Calculated properties

PbCdI4 (P2/m) by vdW-DF-cx => volume 38.5 Å³ per atom
tetragonal YOBr (P4/nmm, tetragonal) by vdW-DF3-opt2 => volume 19.8 Å³ per atom
rhombohedral ordered Na<sub>2.5</sub>Li<sub>0.5</sub>Bi (R-3m, rhombohedral) by r2SCAN+rVV10 => volume 26.2 Å³ per atom
Hg(CNO)2 (R-3m) by r2SCAN+rVV10 => volume 15.6 Å³ per atom
Be7SiN6 (P31m), no spin by r²SCAN => volume 7.5 Å³ per atom
CaPb2F6 (I4/mmm) by r²SCAN => volume 16.0 Å³ per atom
tetragonal RbPd<sub>2</sub>Bi<sub>2</sub> (I4/mmm, tetragonal) by r2SCAN+rVV10 => volume 27.6 Å³ per atom
tetragonal BaNiSn<sub>2</sub>Sb (I4mm, tetragonal) by r²SCAN => volume 25.9 Å³ per atom
Y2S (P4/nmm) by r²SCAN => volume 25.8 Å³ per atom
cubic Cs<sub>2</sub>LiRhCl<sub>6</sub> (Fm-3m, cubic) by r2SCAN+rVV10 => volume 25.0 Å³ per atom
MoSi2-type HfPd<sub>2</sub> by r²SCAN => volume 16.9 Å³ per atom
triclinic Fe<sub>2</sub>N (P-1, triclinic) by r²SCAN => volume 10.2 Å³ per atom [experimental value: Fe2N (P-31m): volume 9.75 Å³/atom (diffraction)]
cubic Ir<sub>2</sub>CoGa (Fm-3m, cubic) by r²SCAN => volume 13.3 Å³ per atom
rhombohedral TiMoC<sub>2</sub> (R3m, rhombohedral) by r²SCAN => volume 10.3 Å³ per atom
orthorhombic NaSr<sub>2</sub>Pt<sub>2</sub> (Immm, orthorhombic) by r²SCAN => volume 25.9 Å³ per atom
orthorhombic Sr<sub>2</sub>AgBiSe<sub>4</sub> (Cmmm, orthorhombic) by r2SCAN+rVV10 => volume 27.7 Å³ per atom
Cu4ZrTe4 (P-43m) by r2SCAN+rVV10 => volume 24.5 Å³ per atom
orthorhombic InC<sub>2</sub>N<sub>3</sub> (Ama2, orthorhombic) by optB86b-vdW => volume 16.6 Å³ per atom
CaMgNb2O6 (R3) by r²SCAN => volume 11.9 Å³ per atom
orthorhombic AuScHCl (Cmc2<sub>1</sub>, orthorhombic) by r2SCAN+rVV10 => volume 16.5 Å³ per atom
tetragonal LaOs<sub>2</sub>GeSi (I4mm, tetragonal) by r2SCAN+rVV10 => volume 18.2 Å³ per atom
Pb2O(SeO4) (C2/m) by HSE => volume 17.1 Å³ per atom
orthorhombic Ca<sub>2</sub>NiCd (Cmcm, orthorhombic) by r²SCAN => volume 26.1 Å³ per atom
TlPb2YTe4 (P2/m) by r2SCAN+rVV10 => volume 33.7 Å³ per atom
tetragonal LaBiO<sub>2</sub>Se (I4mm, tetragonal) by r2SCAN+rVV10 => volume 19.2 Å³ per atom
TaO2(OH) (Ima2) by r2SCAN+D4 => volume 12.1 Å³ per atom
cubic LiNi<sub>3</sub>O<sub>4</sub> (Pm-3m, cubic) by r²SCAN => volume 8.5 Å³ per atom
tetragonal RbCo<sub>2</sub>P<sub>2</sub> (I4/mmm, tetragonal) by r2SCAN+rVV10 => volume 18.2 Å³ per atom
cubic Sr<sub>2</sub>IrPb<sub>6</sub> (Fm-3m, cubic) by r²SCAN => volume 30.5 Å³ per atom
PbGa2S4 (Cccm) by r²SCAN => volume 23.6 Å³ per atom
monoclinic NaTl<sub>3</sub> (P2/m, monoclinic) by r²SCAN => volume 28.9 Å³ per atom
monoclinic InGa<sub>2</sub>Se<sub>3</sub> (C2/m, monoclinic) by r2SCAN+rVV10 => volume 26.4 Å³ per atom